Computed values

When AlSbO4 (I41md) is calculated with DFT (r2SCAN), the bulk elastic modulus is 222 GPa. We ran r2SCAN, Reuss's bound at 300 K on indium tellurate (P321) and found that its r2SCAN-calculated K<sub>Reuss</sub> at room temperature is 159.0 GPa. We ran r2SCAN+rVV10 on Rb<sub>2</sub>SnO<sub>2</sub> (P-1) and found that its mass density is 4.47 g cm⁻³, its E<sub>hull</sub> (compound itself excluded from the hull) is -12 meV/atom and its cohesive energy of the solid is 3.71 eV per atom. When CsBiCl<sub>4</sub> (Cmc2<sub>1</sub>) is calculated with hybrid DFT (HSE06), the theoretical minimum direct band gap is 2.70 eV. When U<sub>2</sub>Os<sub>3</sub>Al(11-20) (R-3m) is calculated with DFT (r2SCAN), the r2SCAN-calculated hydrogen adsorption energy ΔE_H is -0.97 eV, the r2SCAN-calculated sulfur adsorption energy ΔE_S is -2.62 eV and the r²SCAN adsorption energy difference ΔE_H* − ΔE_S* is 1.65 eV. We ran r2SCAN+rVV10 on FeCo<sub>5</sub> (Cmmm) and found that its G is 82 GPa and its E-modulus is 218 GPa. We ran DFT (r2SCAN) on BaRu2O8 (C2/m) and found that its mass density is 4.31 g cm⁻³, its E<sub>hull</sub> (compound itself excluded from the hull) is 100 meV/atom, its cohesive energy of the solid is 4.66 eV per atom and its D(E<sub>F</sub>) is 0.57 per eV per atom. We ran DFT (r2SCAN) on Ho<sub>5</sub>Tl<sub>2</sub>Ga(001) (I4/mcm) and found that its surface energy is 1.08 J/m². When Ca<sub>2</sub>Mn<sub>2</sub>As<sub>2</sub>O (C2/m) is calculated with DFT (r2SCAN), the G is 35 GPa and the E-modulus is 89 GPa. When Ga(NO<sub>2</sub>)(NO<sub>3</sub>)<sub>4</sub>(110) (I-4) is calculated with r2SCAN+rVV10 (remark: perhaps lowered by a distortion), the surface energy is 0.25 J/m². We ran r2SCAN+rVV10 on Hf<sub>3</sub>C<sub>2</sub>O(001) (C2/m) and found that its surface energy is 2.33 J/m². When potassium silver carbonate (Ibca) is calculated with hybrid DFT (HSE06), the theoretical minimum direct band gap is 3.84 eV and the theoretical SOC-corrected band gap is 3.80 eV. When orthorhombic barium germanate (start: r²SCAN, carriers: electrons) is calculated with G0W0@r2SCAN, the G₀W₀ conduction-band effective mass in the light-mass direction is 0.34 m0, the G0W0 electron effective mass along the heaviest direction is 0.41 m0, the assured G0W0 electron DOS effective mass is 0.37 m0, the electron complexity factor (G0W0) is 1 and the assured electron complexity factor (G0W0) is 1. When SrCu<sub>9</sub>Si<sub>4</sub>(213) (I4/mcm) is calculated with DFT (r2SCAN), the surface energy is 1.54 J/m². When In<sub>2</sub>Sn<sub>3</sub>S<sub>7</sub> (P2<sub>1</sub>/m) is calculated with DFT (r2SCAN), the net spin moment is 0.00 Bohr magnetons per atom. We ran hybrid DFT (HSE06) on potassium bismuth sulfide (R-3m) and found that its theoretical minimum direct band gap is 2.46 eV. In the lab, KBiS2 (alloy, Fm-3m) shows a band gap of 1.23 eV (diffuse reflectance). When the He<sub>i</sub> defect in KRh<sub>2</sub>Ge<sub>2</sub> (I4/mmm) is calculated with DFT (r2SCAN), the binding energy (BE) of one additional He atom is -0.86 eV, the volume occupied by a single inserted He atom is 22.5 Å^3 and the Δμ<sub>tot</sub> of the cell upon incorporation of a single He atom is 0.00 μ_B. We ran DFT (r2SCAN) on Ti<sub>3</sub>Zn<sub>3</sub>N (Fd-3m) and found that its mass density is 6.34 g cm⁻³, its E<sub>hull</sub> (compound itself excluded from the hull) is -9 meV/atom, its cohesive energy of the solid is 4.12 eV per atom and its D(E<sub>F</sub>) is 0.72 per eV per atom. When γ-cobalt orthosilicate is calculated with hybrid DFT (HSE06), the ΔH<sub>f</sub> is -2.08 eV per atom. Experiment gives Co2SiO4 (Pnma) a formation enthalpy of -353 kcal/mol (single crystal, 298 K). We ran hybrid DFT (HSE06) on wurtzite gallium nitride (P6<sub>3</sub>mc) and found that its net spin moment is 0.00 Bohr magnetons per atom. We ran DFT (r2SCAN) on La<sub>2</sub>Pt<sub>3</sub>GaSi<sub>4</sub>(101) (Ibam) (remark: on (101), with the saddle 0.55 eV below the gas) and found that its r2SCAN E<sub>act</sub> for surface dissociation of H<sub>2</sub>S (gas-phase initial state) is 0.00 eV. When SrRhBi<sub>2</sub> (Cmcm) (elements: metals) is calculated with r2SCAN+rVV10, the energy cost of the most favourable interchange of two atoms of different species is 1.08 eV. When SrCaGe (Pnma) is calculated with hybrid DFT (HSE06), the ΔH<sub>f</sub> is -0.66 eV per atom. When potassium trisulfide (Cmc2<sub>1</sub>) is calculated with r2SCAN+rVV10, the cell volume per atom is 26.4 Å³ per atom. Measurements on it find a volume of 27.08 Å³/atom (diffraction). We ran RPBE on lithium ruthenate(10-1) (C2/m) (remark: on (10−1), next to O and Ru) and found that its dissociative adsorption barrier of gas-phase H<sub>2</sub> (RPBE) is 0.42 eV, its ΔE‡(H<sub>2</sub>* dissociation, RPBE) is 0.51 eV, its transition-state energy E<sub>TS</sub> for dissociative adsorption of H<sub>2</sub> with the RPBE functional is 0.42 eV and its RPBE energy of H<sub>2</sub> fragments coadsorbed on neighboring sites is -0.82 eV. We ran hybrid DFT (HSE06) on In<sub>12</sub>Sb<sub>3</sub>PO<sub>28</sub> (C2/m) and found that its ΔH<sub>f</sub> is -1.57 eV per atom. When the Se<sub>i</sub> defect in L12 hafnium trialuminide is calculated with DFT (r2SCAN) (remark: sensitive to the k-mesh, with the framework broken), the binding energy (BE) of one additional Se atom is -3.93 eV. When AuSc7In8F48 (R-3) is calculated with DFT (r2SCAN), the bulk elastic modulus is 15 GPa. When 1T-rhodium ditelluride (P-3m1) is calculated with DFT (r2SCAN), the ΔH<sub>f</sub> is -0.43 eV per atom. When Ag2CdSiS4 (Pmn21) is calculated with DFT (r2SCAN), the r2SCAN electronic dielectric constant is 5.76. When palladium rhenium selenide (Pd8ReSe15) (P1) is calculated with r2SCAN+rVV10, the net spin moment is 0.00 Bohr magnetons per atom. When the (10-11) surface of Ti3AlC2 (P63/mmc) is calculated with r2SCAN+rVV10, the surface energy is 2.57 J/m².